DFT results

- WMgSrRaO<sub>6</sub> [F-43m]: r2SCAN + SOC bandgap (r2SCAN, SOC included) 3.31 eV
- C<sub>14</sub>H<sub>16</sub>MgN<sub>2</sub>O<sub>12</sub> [P-1]: r2SCAN + SOC bandgap (r2SCAN, SOC included) 2.82 eV
- K<sub>2</sub>CeP<sub>2</sub>O<sub>8</sub> [P2<sub>1</sub>/c]: r2SCAN + SOC bandgap (r2SCAN, SOC included) 1.63 eV; vs lab value: band gap 2.46 eV (optical absorption)
- AuCs<sub>3</sub>Se<sub>2</sub> [R-3c]: r2SCAN + SOC bandgap (r2SCAN, SOC included) 2.22 eV